Sc3In3BN7 (R3m, no. 160) was studied in PBEsol, where its volume per atom equals 11.0 Å3/atom.
Within PBEsol, Ti3Cu2Pd (P4/mmm, no. 123) is found to have a ΔE_f of -0.22 eV atom⁻¹.
Mg2MoPt3 (P4/mmm, no. 123) was studied in MACE-MPA-0 (machine-learned potential), where its ΔE_f equals -0.65 eV atom⁻¹.
Within r2SCAN+rVV10, RbAu2PS4 (I222, no. 23) is found to have a volume per atom of 25.2 Å3/atom.
In the lab, WIr3 (P63/mmc) shows a volume of 14.35 Å³/atom (diffraction). Within r2SCAN+SOC, D019 WIr3 (P6_3/mmc, no. 194) is found to have a volume per atom of 14.4 Å3/atom.
Cr8MgGa (P-1, no. 2) was studied in WC (remark: doubtful: it includes the strain energy of another functional's geometry), where its ΔE_f equals 0.16 eV atom⁻¹.
FrRbK2OBr2 (I4mm, no. 107) was studied in r2SCAN+D3(BJ)-ATM, where its volume per atom equals 34.5 Å3/atom.
In experiments on TaAl3 (I4/mmm), the density is 6.92 g/cm³ (X-ray density). Within r2SCAN, L12 TaAl3 is found to have a theoretical density of 6.955 g cm⁻³, a ⟨d_NN⟩ of 2.807 Å, a lattice parameter along the a axis of 3.969 Å and an average nearest-neighbor distance at the 12-coordinate Ta site of 2.807 Å.
In experiments on unstrained WIr (Pmma), the volume is 14.78 Å³/atom (diffraction). Within r2SCAN, B19 WIr (Pmma, no. 51) (+0.8% biaxial strain in the (001) plane) is found to have a volume per atom of 15.0 Å3/atom.
La2PSe (R-3m) was studied in r2SCAN, where its volume per atom equals 28.2 Å3/atom.
When Cl (Cmce) at ambient pressure is measured, the highest zone-centre phonon is 540 cm⁻¹ (15 K, Raman spectroscopy). Cl (P2_1/c, no. 14) (at 3 GPa) was studied in BEEF-vdW (remark: doubtful: it relaxed to a cell whose proportions differ from the given one's by over 8%; without LO-TO splitting), where its ω_max(Γ) equals 465 1/cm.
TiMoCu (P4/nmm, no. 129) was studied in EAM (force field), where its elastic tensor component C44 equals 82.55 GPa, its Poisson's ratio (Voigt–Reuss–Hill average) equals 0.294, its longitudinal acoustic velocity (polycrystalline average) equals 5.513 km/s, its aggregate shear-wave velocity V_S equals 2.976 km/s and its θ_D from elastic constants equals 399.5 K.
Within PBEsol+U, ZnSiN2 (I-42d, no. 122) is found to have a static relative permittivity of 9.3.
Within PET-OMAD-S (machine-learned potential), AuAgBi4 (P4/mmm, no. 123) is found to have a ΔE_f of 0.03 eV atom⁻¹.
Within DD-RSH-CAM, Rb3SeF (Pm-3m, no. 221) is found to have a calculated minimum direct band gap of 3.878 eV.
Within rVV10, Au2SiS3 (Cmc2_1, no. 36) is found to have a volume per atom of 23.2 Å3/atom.